cubic CrSbS (P2_13) was studied in r2SCAN+rVV10, where its volumetric mass density equals 5.75 g/cm3, its ΔE vs. competing phases equals 131 meV per atom and its cohesion energy equals 3.70 eV/atom. Within r2SCAN+rVV10, BaHfTe2Se (Pnma) is found to have a magnetic moment per atom of 0.0 μB per atom. SrHgTi2O6 (Immm) was studied in PBE, where its computed direct gap Eg^dir equals 1.83 eV. Within r2SCAN, Ti2WSi6 (C222) is found to have a V/N of 14 Å3/atom. Within PBE, AgAlO2 (P63/mmc) is found to have a V/N of 11 Å3/atom. Experiment gives AgAlO2 (P63/mmc) a volume of 11.09 Å³/atom (diffraction). orthorhombic MnCl3 (Fddd) was studied in r2SCAN+U, where its volumetric mass density equals 2.74 g/cm3 and its ΔE vs. competing phases equals -19 meV per atom. tetragonal Ba2MnO4F2·H2O (P-42_1m) (u: 11.0, double counting: following, kelvin: 600) was studied in PBEsol+DMFT at 600 K with U = 11 eV, where its share of the density of states projected onto magnetic ions at the poorer gap edge in dynamical mean-field theory (0 if there is no gap or a wide band sets it) equals 0.0 %. Within r2SCAN, hexagonal SrSO4 (P6_222) is found to have a V/N of 17 Å3/atom. Experiment gives SrSO4 (Pnma) a volume of 12.83 Å³/atom (diffraction).